Calculated properties

r2SCAN meta-GGA gives tetragonal MgSn3Cd2O6 (space group P4mm) (at 1.5 GPa) a CBM effective mass of 1.22 m₀. GLLB-SC gives cubic Al4Sb3P (space group P-43m) (remark: doubtful) a CBM effective mass of 0.30 m₀. optB88-vdW gives Y3TaO7 (space group C2221) (+2% uniaxial strain along [010]) a CBM effective mass of 1.14 m₀. PBE+D3(BJ) predicts that monoclinic CdZnGa4O8 (space group C2/m) (+1% biaxial strain in the (001) plane) has a CBM effective mass of 0.18 m₀. mBJ predicts that WZ InP has a CBM effective mass of 0.13 m₀. When InP (P63mc) is measured, the electron mass is 0.078 m_e (nanostructure, along c, magneto-photoluminescence up to 29 T). GLLB-SC gives cubic MgO (space group Fm-3m) (+2.4% biaxial strain in the (001) plane, other dimensions held) a CBM effective mass of 0.40 m₀. DFT (PBEsol) predicts that MgCd4S5 (space group I-4) has a CBM effective mass of 0.15 m₀. r2SCAN+D3(BJ)-ATM gives rhombohedral K5CuSb2 (space group R-3m) (+2.4% biaxial strain in the (0001) plane) a CBM effective mass of 0.22 m₀. mBJ gives rhombohedral Mg2CdZn2O5 (space group R3m) a CBM effective mass of 0.52 m₀. r2SCAN meta-GGA gives LuVHg (space group Fmm2) (remark: doubtful: the gap is so narrow that the bands may be inverted) a CBM effective mass of 1.27 m₀. GLLB-SC predicts that T2-MgAl2C2 (space group P-3m1) (-2.4% biaxial strain in the (11-20) plane) (remark: doubtful: the k-points may have missed a band edge, or a crossing of bands) has a CBM effective mass of 0.42 m₀. DFT (PBE) predicts that orthorhombic Cs2Pt3S2Se2 (space group Fmm2) (-1% biaxial strain in the (001) plane) (remark: doubtful) has a CBM effective mass of 1.05 m₀. r2SCAN meta-GGA gives KLaZr2O6 (space group I-42m) (-3.6% biaxial strain in the (001) plane, other dimensions held) a CBM effective mass of 1.15 m₀. DFT (PBE) predicts that Sr2BiTaO6 (space group I4/m) has a CBM effective mass of 0.59 m₀. DFT (PBEsol) predicts that orthorhombic Zr2SnGeO8 (space group Cmm2) has a CBM effective mass of 0.63 m₀. DFT (PBE) gives cubic Tl2SnCl6 (space group Fm-3m) (on the lattice of K2SnCl6) a CBM effective mass of 0.54 m₀. DFT (PBEsol) gives trigonal PbSiP2 (space group P3m1) (remark: doubtful: the gap is so narrow that the bands may be inverted) a CBM effective mass of 0.34 m₀. revPBE predicts that rhombohedral CsNaF2 (space group R-3m) (+0.5% biaxial strain in the (0001) plane) has a CBM effective mass of 0.47 m₀. vdW-DF-C09 gives monoclinic ScNbP2I2 (space group Pm) a CBM effective mass of 1.33 m₀. DFT (PBE) predicts that Sc2BiFeO6 (space group Cm) has a CBM effective mass of 5.09 m₀. DFT (PBEsol) predicts that rhombohedral Cd4ZnS3Se2 (space group R3m) (+1.6% biaxial strain in the (0001) plane) has a CBM effective mass of 0.08 m₀. DFT (PBEsol) predicts that Cs2YAgCl6 (space group Fm-3m) has a CBM effective mass of 0.37 m₀. DFT-LDA gives tetragonal HgCl (space group I4/mmm) (-2% biaxial strain in the (100) plane) a CBM effective mass of 0.43 m₀. DFT (PBEsol) predicts that zincblende GaAs (-3% biaxial strain in the (001) plane, other dimensions held) has a CBM effective mass of 0.05 m₀. Experimentally, unstrained GaAs (cubic, F-43m) has an electron mass of 0.067 m_e (300 K).